{"compound": "Cu3AgSb4", "space_group": "#8", "method": "PET-OMat-S (machine-learned potential)", "remark": "doubtful", "energy of mixing from AgSb and CuSb in the Cmcm structure [meV/atom]": 20.44}
{"compound": "Pt5Cu6Zn", "space_group": "#71", "system": "(001) facet, 11.4 Å slab", "method": "vdW-DF3-opt2", "remark": "doubtful: it includes the strain energy of another functional's geometry", "surface energy [J/m²]": 2.05}
{"compound": "CaRh2B2", "space_group": "#70", "method": "MACE-MPA-0 (machine-learned potential)", "volume [Å³ per atom]": 14.8, "experiment": "volume = 14.29 Å³/atom (diffraction)"}
{"compound": "Sc3CoCu2", "space_group": "P4/mmm", "method": "PET-OMat-S (machine-learned potential)", "volume [Å³ per atom]": 16.5}
{"compound": "AuCu5Ga2", "space_group": "#139", "system": "neutral Ga antisite on the Cu site (next to 8 Cu and 4 Ga), supercell of 32 atoms", "method": "GGA-PBEsol", "density of states within about 0.4 eV of the Fermi level [states/eV per atom]": 0.296}
{"compound": "U2SbAsSe2", "space_group": "#11", "system": "(010) facet, 8.0 Å slab", "method": "GGA-PBEsol", "work function [eV]": 4.08}
{"compound": "Bi2Si3O9", "space_group": "#176", "system": "W replacing Si, substituted fraction x = 1/6", "method": "HSE", "substitution energy [eV]": 5.18}
{"compound": "In5As3Sb2", "space_group": "C2/m", "method": "MVS", "density of states within about 0.4 eV of the Fermi level [states/eV per atom]": 0.442}
{"compound": "florenskyite (TiFeP)", "system": "(001) facet, 10.1 Å slab", "method": "GGA-PBEsol", "net magnetic moment [μB per atom]": 0.23}
{"compound": "Mg2Cd4Hg2AsTe7", "space_group": "#1", "system": "intermediate pair", "method": "PET-MAD-S 1.6+D3(BJ) (machine-learned potential)", "interaction energy of the pair (negative for attraction) [eV]": 0.272}
{"compound": "TiPtSi2", "space_group": "#31", "method": "PBEsol+DMFT", "largest lasting moment of a d shell in the paramagnet [μB]": 0.114, "largest instantaneous moment of a d shell [μB]": 1.647, "mass enhancement of the quasiparticles": 1.104}
{"compound": "Ag2NiO2", "space_group": "R-3m", "system": "N substituting for O, 12.5% N", "method": "HSE", "largest spin moment on one atom [μB]": 1.586}
{"compound": "Ge3Si7C2", "space_group": "#8", "system": "S replacing C (next to 2 Ge and 2 Si), substituted fraction x = 1/6", "method": "GGA-PBEsol", "substitution energy [eV]": -0.65}
{"compound": "HgSb2", "space_group": "#141", "system": "(110) facet, 4.1 Å slab", "method": "HSE", "ionization potential [eV]": 4.49}
{"compound": "SrCaGa2", "space_group": "#38", "system": "(010) facet, 8.2 Å slab", "method": "HSE", "remark": "doubtful: it includes the strain energy of another functional's geometry", "surface energy [J/m²]": 0.66}
{"compound": "SrAgVO4", "space_group": "#11", "system": "Mo replacing vanadium, substituted fraction x = 1/4", "method": "HSE", "remark": "doubtful: it relaxed to a cell whose proportions differ from the given one's by over 8%", "substitution energy [eV]": 2.90}
{"compound": "PbGe2F6", "space_group": "#12", "method": "LDA", "remark": "doubtful: it includes the strain energy of another functional's geometry", "formation energy [eV per atom]": -2.30}
{"compound": "ZrIrPtZn", "space_group": "I-4m2", "system": "Hf substituting for Zr, 1 in 8", "method": "GGA-PBEsol", "density of states within about 0.4 eV of the Fermi level [states/eV per atom]": 0.309}
{"compound": "MgScNi", "space_group": "#123", "method": "LDA", "density of states within about 0.2 eV of the Fermi level [states/eV per atom]": 0.710}
{"compound": "PtAu5Ag4", "space_group": "#123", "method": "r²SCAN", "lattice constant a [Å]": 2.880, "lattice constant c [Å]": 20.65}
{"compound": "B2CS", "space_group": "#122", "system": "(110) facet, 10.2 Å slab", "method": "HSE", "ionization potential [eV]": 5.64}
{"compound": "Ti2TaWCo8Ni4", "space_group": "#42", "method": "r²SCAN", "remark": "doubtful", "formation energy [eV per atom]": -0.16}
{"compound": "Ta4WMo", "space_group": "#123", "system": "(110) facet, 4.5 Å slab", "method": "N12", "remark": "doubtful", "density of states within about 0.2 eV of the Fermi level [states/eV per atom]": 1.297}
{"compound": "In2AlSb3", "space_group": "#59", "method": "LDA", "remark": "doubtful: it includes the strain energy of another functional's geometry", "formation energy [eV per atom]": 0.01}
{"compound": "Sr2Ag2Ga", "space_group": "#15", "system": "(100) facet, 15.0 Å slab", "method": "HISS", "remark": "doubtful: it includes the strain energy of another functional's geometry", "surface energy [J/m²]": 0.53}
{"compound": "VTaO4", "space_group": "P2/c", "system": "neutral O vacancy (next to 1 Ta and 2 V), 24-atom cell", "method": "r2SCAN+D3(BJ)-ATM", "net spin moment of the cell [μB]": 8, "largest spin moment on one atom [μB]": 1.657}
{"compound": "Ag2CuAl2", "space_group": "#69", "method": "rVV10", "theoretical band gap [eV]": 0.00}
{"compound": "orthorhombic CuGeO3", "space_group": "#51", "system": "P replacing O (3-fold site), substituted fraction x = 1/24", "method": "mBEEF", "remark": "not the ground state; doubtful: it includes the strain energy of another functional's geometry", "substitution energy [eV]": 4.56}
{"compound": "ScZr4", "space_group": "C2/m", "method": "HSE", "density of states within about 0.4 eV of the Fermi level [states/eV per atom]": 1.151}
{"compound": "CaCdI4", "space_group": "C2/m", "system": "sheet, 1 layer", "method": "HSE06+D3", "electron affinity [eV]": 3.75}
{"compound": "cubic Laves phase YCo2", "space_group": "#227", "system": "Ta replacing Y, substituted fraction x = 1/8", "method": "GGA-PBEsol", "density of states within about 0.4 eV of the Fermi level [states/eV per atom]": 1.296, "spin polarisation near the Fermi level [%]": -28.16, "largest spin moment on one atom [μB]": 0.703}
{"compound": "VMoO5", "space_group": "#85", "system": "F replacing O (1-fold site), x_F = 10%", "method": "HSE06+D3", "theoretical widest gap near the Fermi level [eV]": 2.263, "theoretical gap between filled and empty levels [eV]": 2.263, "net spin moment of the cell [μB]": 3, "largest spin moment on one atom [μB]": 1.852, "experiment": "undoped VMoO5 (P4/n): band gap = 1.6 eV (photoacoustic spectroscopy)"}